PdPtNi2O4 [C2/m] by MACE-MPA-0 (machine-learned potential) (remark: without LO-TO splitting) → highest zone-center phonon frequency 546 cm⁻¹
PbCl2-type barium bromide by r2SCAN meta-GGA (remark: without LO-TO splitting) → highest zone-center phonon frequency 132 cm⁻¹
Ta2MoHg [Fm-3m], at a pressure of 4 GPa by GGA-PBEsol (remark: without LO-TO splitting) → highest zone-center phonon frequency 194 cm⁻¹
BP, sheet by DFT-LDA (remark: without LO-TO splitting) → highest zone-center phonon frequency 991 cm⁻¹
BaK2S2 [P-3m1] by MACE-MPA-0 (machine-learned potential) (remark: without LO-TO splitting) → highest zone-center phonon frequency 191 cm⁻¹
B1 cadmium oxide, +1.6% strain applied along the [110] axis by GGA-PBE (remark: without LO-TO splitting) → highest zone-center phonon frequency 251 cm⁻¹ [measured: unstrained CdO (rocksalt, Fm-3m): highest zone-centre phonon = 262 cm⁻¹ (infrared measurements)]
MgSiSb2 [Pna21] by GGA-PBEsol (remark: without LO-TO splitting) → highest zone-center phonon frequency 346 cm⁻¹
anatase (titanium dioxide), -1.2% strain applied along the [001] axis by GGA-PBEsol (remark: without LO-TO splitting) → highest zone-center phonon frequency 614 cm⁻¹ [measured: unstrained TiO2 (anatase, I41/amd): highest zone-centre phonon = 639 cm⁻¹ (powder, Raman)]